Calculated properties

orthorhombic CuSeS (space group Pca21, no. 29) / WC (remark: doubtful: it includes the strain energy of another functional's geometry) / formation enthalpy -0.09 eV atom⁻¹
rhombohedral ZrTiNTe2 (space group R3m, no. 160), 2D sheet, 1L nanosheet / DFT-LDA / formation enthalpy -1.24 eV atom⁻¹
rhombohedral Al3ScO6 (space group R3, no. 146) / SevenNet-l3i5 (machine-learned potential) / formation enthalpy -3.10 eV atom⁻¹
SiO2 (space group P6222) / WC / formation enthalpy -2.78 eV atom⁻¹ [measured: SiO2 (phase not stated): formation enthalpy -910.7 kJ/mol, or -3.146 eV/atom (298 K)]
monoclinic MoWS2Se2 (space group Pm, no. 6) / PET-MAD-S 1.6+D3(BJ) (machine-learned potential) / formation enthalpy -0.86 eV atom⁻¹
Li2ScAg2 (space group C2/m) / GGA-PBE (remark: doubtful: it includes the strain energy of another functional's geometry) / formation enthalpy -0.15 eV atom⁻¹
cubic Ge5C3 (space group P-43m, no. 215) / MACE-MPA-0 (machine-learned potential) / formation enthalpy 0.51 eV atom⁻¹
trigonal AlGaInAs3 (space group P3m1, no. 156) / PET-OMAD-S (machine-learned potential) / formation enthalpy -0.29 eV atom⁻¹
rhombohedral AgLaO2 (space group R-3m, no. 166) / MACE-MPA-0 (machine-learned potential) / formation enthalpy -2.36 eV atom⁻¹
rhombohedral GaInO3 (space group R3c, no. 161) / GGA-PBEsol / formation enthalpy -1.75 eV atom⁻¹
trigonal Zr2HfN3 (space group P-3m1, no. 164) / GGA-PBE / formation enthalpy -1.76 eV atom⁻¹
2H-InAs / PBE+D3(BJ) (remark: doubtful: it includes the strain energy of another functional's geometry) / formation enthalpy -0.17 eV atom⁻¹ [measured: InAs (F-43m): formation enthalpy -58.6 kJ/mol (298 K)]
cubic Zn8AuAg7 (space group Pm-3m, no. 221) / MACE-MPA-0 (machine-learned potential) / formation enthalpy -0.07 eV atom⁻¹
NiCuZn2 (space group P4/mmm) / GGA-PBEsol (remark: doubtful: it includes the strain energy of another functional's geometry) / formation enthalpy -0.17 eV atom⁻¹
orthorhombic WTi3CN (space group Imm2, no. 44) / GGA-PBE / formation enthalpy -0.82 eV atom⁻¹
Li4Sc2TaNbS8 (space group C2/m) / PET-OMAD-S (machine-learned potential) / formation enthalpy -1.50 eV atom⁻¹
monoclinic CoIrSi2 (space group P21, no. 4) / MACE-MPA-0 (machine-learned potential) / formation enthalpy -0.60 eV atom⁻¹
tetragonal IrZr2 (space group I4/mcm, no. 140) / GGA-PBEsol / formation enthalpy -0.68 eV atom⁻¹
hexagonal ordered Hf0.2Zr0.8 (space group P-6m2, no. 187) / DFT-LDA (remark: doubtful: it includes the strain energy of another functional's geometry) / formation enthalpy 0.04 eV atom⁻¹
SiGe5P8 (space group Pm) / GGA-PBE / formation enthalpy 0.20 eV atom⁻¹
monoclinic RbGeCl3 (space group P21/m, no. 11) / PET-OMat-S (machine-learned potential) / formation enthalpy -1.50 eV atom⁻¹
hexagonal TiWSi2 (space group P-6m2, no. 187) / BLYP (remark: doubtful: it includes the strain energy of another functional's geometry) / formation enthalpy -0.04 eV atom⁻¹
monoclinic WNbTe4 (space group Cm, no. 8) / r2SCAN+rVV10 (remark: doubtful: it includes the strain energy of another functional's geometry) / formation enthalpy -0.27 eV atom⁻¹
monoclinic ordered Zr0.5Ti0.5 (space group C2/m, no. 12) / GGA-PBEsol (remark: doubtful: it includes the strain energy of another functional's geometry) / formation enthalpy 0.06 eV atom⁻¹
orthorhombic ReMo3S8 (space group Pmm2, no. 25) / DFT-LDA (remark: doubtful: it includes the strain energy of another functional's geometry) / formation enthalpy -0.95 eV atom⁻¹
orthorhombic SnInAuAg5 (space group I212121, no. 24) / r2SCAN+D3(BJ) (remark: doubtful: it includes the strain energy of another functional's geometry) / formation enthalpy -0.04 eV atom⁻¹
monoclinic Ni2MoHfSi8 (space group P2/m, no. 10) / GGA-PBE (remark: doubtful: it includes the strain energy of another functional's geometry) / formation enthalpy -0.23 eV atom⁻¹
tetragonal SnMg2PBr3 (space group P4/mmm, no. 123) / GGA-PBEsol / formation enthalpy -0.90 eV atom⁻¹
hexagonal ZrSiC2 (space group P63mc, no. 186) / GGA-PBEsol / formation enthalpy 0.02 eV atom⁻¹
SrSi2 (space group P4332) / GGA-PBEsol / formation enthalpy -0.42 eV atom⁻¹ [measured: SrSi2 (I41/amd): formation enthalpy -120.9 kJ/mol, or -0.4177 eV/atom (298 K, Knudsen effusion mass spectrometry and weight loss)]
Ga2SbAs (space group P4mm) / PET-OMAD-S (machine-learned potential) (remark: doubtful: it includes the strain energy of another functional's geometry) / formation enthalpy 0.01 eV atom⁻¹
hexagonal La2O2S (space group P-3m1, no. 164) / MACE-MPA-0+D3(BJ) (machine-learned potential) / formation enthalpy -3.39 eV atom⁻¹ [measured: formation enthalpy -1724 kJ/mol, or -3.573 eV/atom (powder, average of compiled experimental values)]